Calculated properties

PBE+U predicts that ZnMnSeS (P3m1) has a largest spin moment on one atom of 4.582 μB.
rev-vdW-DF2 predicts that BiFeO3 (P4mm, #99) (biaxial ε_∥ = +1.5%, (001) plane) has a largest spin moment on one atom of 3.671 μB, an energy relative to the unstrained cell of 3.400 meV/atom and a mean in-plane stress, positive in tension of 2.820 GPa. In experiments on unstrained BiFeO3 (perovskite, R3c), the ordered moment is 3.7 μB (for Fe, neutron diffraction).
PBEsol+U gives Cu2Sc3GaO8 (R-3m) (+3% biaxial strain in the (11-20) plane) a largest spin moment on one atom of 0.824 μB.
r2SCAN predicts that MnGa4 (Im-3m, #229) (biaxial ε_∥ = -1.2%, (001) plane) has a largest spin moment on one atom of 1.835 μB and a mean in-plane stress, positive in tension of -2.354 GPa. Experimentally, unstrained MnGa4 (cubic PtHg4 type, Im-3m) has an ordered moment of 0.8 μB (for Mn, 1.5 K, neutron powder diffraction).
r2SCAN predicts that Rb2Co4Zn2O7 (P42/mnm, #136) has a largest spin moment on one atom of 2.560 μB.
HSE06 gives CrMn2S3 (C2/m, #12) a largest spin moment on one atom of 3.978 μB.
LDA gives NaMnAs (P4/nmm) (-1.2% biaxial strain in the (110) plane) a largest spin moment on one atom of 3.631 μB, an energy relative to the unstrained cell of 1.745 meV/atom and a mean in-plane stress, positive in tension of -1.304 GPa. Measurements on unstrained NaMnAs (P4/nmm) find an ordered moment of 4.01 μB (for Mn, at 14 K, by neutron diffraction).
r2SCAN gives NiPS3 (C2/m, #12) a largest spin moment on one atom of 1.382 μB. Experimentally, NiPS3 (C2/m) has an ordered moment of 1.05 μB (monoclinic layered honeycomb, for Ni, quoted from earlier experiment).